| crystal | symmetry | case | functional | remark | work function [eV] | observed |
|---|---|---|---|---|---|---|
| HfTa2C3 | P-3m1 | (10-10) slab, 8.3 Å thick film | PBEsol | - | 4.52 | - |
| C | R-3m | sheet, 3 layers | SCAN | doubtful | 4.32 | C (graphene, P63/mmc): work function 4.6 eV (monolayer) |
| La2BiO2 | I4/mmm | (101) slab, 3.9 Å thick film | r2SCAN | - | 3.13 | - |
| VSi2 | - | (0001) surface slab, thickness ≈ 8 Å | r2SCAN | doubtful | 4.16 | - |
| γ-TiCu | P4/nmm | (100) slab, 10.9 Å thick film | PW91 | - | 3.02 | - |
| RuIr | C2/m | (100) slab, 8.8 Å thick film | PBEsol | - | 5.46 | - |
| CdMn3Te4 | P-3m1 | (10-10) surface, 7.3 Å film | PBE | not the ground state | 4.66 | - |
| PbSi3C3Sn | - | two-dimensional crystal | PBEsol | doubtful | 4.22 | - |
| TiV3Al2C2 | P3m1 | (11-20) slab, 7.3 Å thick film | revPBE | - | 3.16 | - |
| Re3Co | P63/mmc | (10-10) slab, 9.2 Å thick film | LDA | - | 5.00 | - |
| tetragonal CsO2 | I4/mmm | (100) surface, 11.2 Å film | r2SCAN | - | 3.86 | - |
| NiCu | - | (101) surface slab, thickness ≈ 8 Å, indexed as {111} in the underlying cubic cell | RPBE | - | 4.85 | - |